revPBE run on Hf₅Al₂C₃ (R-3m) (remark: doubtful: it includes the strain energy of another functional's geometry) finished: energy of formation = -0.79 eV per atom
PBE run on HfTi₂Si₃C₆ (Cm) finished: energy of formation = -0.10 eV per atom
SevenNet-0 (machine-learned potential) run on spinel copper thiochromite finished: energy of formation = -0.67 eV per atom
PET-OMat-S (machine-learned potential) run on CoCu (C2/m) finished: energy of formation = 0.17 eV per atom
rev-vdW-DF2 run on SnSb2Te4 (R-3m), sheet, 1 layer finished: energy of formation = -0.13 eV per atom
LDA run on arsenic triselenide (P2₁/c) (remark: doubtful: it includes the strain energy of another functional's geometry) finished: energy of formation = -0.07 eV per atom [expt.: formation enthalpy -85.9 kJ/mol, or -0.178 eV per atom (at 298 K, by fluorine combustion calorimetry)]
PBE run on Ti3Al (P63/mmc) (remark: doubtful: it includes the strain energy of another functional's geometry) finished: energy of formation = -0.27 eV per atom [expt.: formation enthalpy -101.2 kJ/mol (from fcc Al and alpha-Ti)]
LDA run on δ-gallium selenide (remark: doubtful: it includes the strain energy of another functional's geometry) finished: energy of formation = -0.53 eV per atom [expt.: GaSe (P-6m2): formation enthalpy -159 kJ/mol (298 K)]
r²SCAN run on GST124 (R-3m) (remark: doubtful: it includes the strain energy of another functional's geometry) finished: energy of formation = 0.05 eV per atom [expt.: formation enthalpy -79.14 kJ/mol (layered tetradymite-like, 298 K, silver-saturated, extrapolated from 455-505 K, EMF of galvanic cells)]
PET-OMat-S (machine-learned potential) run on ThP₂ (Pnma) finished: energy of formation = -1.11 eV per atom
PBEsol run on B2 MgSc (Pm-3m) finished: energy of formation = -0.03 eV per atom
r²SCAN run on Sc3Al2InN6 (Cm) finished: energy of formation = -1.46 eV per atom
PET-OMAD-S (machine-learned potential) run on ordered W₀.₅Mo₀.₅Te₂ (C2/m) (remark: doubtful: it includes the strain energy of another functional's geometry) finished: energy of formation = -0.15 eV per atom
LDA run on InBi (P63/mmc) (remark: doubtful: it includes the strain energy of another functional's geometry) finished: energy of formation = 0.08 eV per atom
MACE-MPA-0+D3(BJ) (machine-learned potential) run on ordered InSe₀.₅S₀.₅ (Cm) finished: energy of formation = -0.56 eV per atom
PBE run on collapsed tetragonal CaFe2As2 (I4/mmm) (remark: doubtful: it includes the strain energy of another functional's geometry) finished: energy of formation = -0.49 eV per atom
PBE run on PdNiGe (Amm2) finished: energy of formation = -0.39 eV per atom
AM05 run on Al₂InB₃As₆ (Cm) (remark: doubtful: it includes the strain energy of another functional's geometry) finished: energy of formation = 0.11 eV per atom
PBE run on Zn2SiGeN4 (Pc) (remark: doubtful: it includes the strain energy of another functional's geometry) finished: energy of formation = -0.48 eV per atom
r²SCAN run on MgHg₂Te₃ (I-4m2) finished: energy of formation = -0.47 eV per atom
PBE run on Bi₃Sb₃Se₅S₄, isolated sheet finished: energy of formation = -0.30 eV per atom
r²SCAN run on ThGeTe (I4/mmm) finished: energy of formation = -1.14 eV per atom
MACE-MPA-0 (machine-learned potential) run on Ge₇Si₅ (P3m1) finished: energy of formation = 0.01 eV per atom
r2SCAN+rVV10 run on MoSeTe (P6₃mc) finished: energy of formation = -0.50 eV per atom
r²SCAN run on BaSrZrSnO₆ (I-4) finished: energy of formation = -3.09 eV per atom
r²SCAN run on ordered ThAs₀.₂₅P₀.₇₅ (Im-3m) finished: energy of formation = -1.29 eV per atom
PBE run on Sc₂Sb₆SeSTe₁₀, isolated sheet (remark: doubtful: it includes the strain energy of another functional's geometry) finished: energy of formation = -0.36 eV per atom
PBE run on Cs4Ga3BSe12 (P1) finished: energy of formation = -0.75 eV per atom
PBE run on ordered W₀.₅Mo₀.₅Si₂ (P2) finished: energy of formation = -0.37 eV per atom
BLYP run on orthorhombic platinum silicide (remark: doubtful: it includes the strain energy of another functional's geometry) finished: energy of formation = -0.40 eV per atom [expt.: formation enthalpy -120 kJ/mol (298.15 K)]
PBE+D3(BJ) run on WMoS₂Te₂ (Pm) finished: energy of formation = -0.56 eV per atom
SCAN run on Al6As2PSb3 (Cm) (remark: doubtful: it includes the strain energy of another functional's geometry) finished: energy of formation = -0.38 eV per atom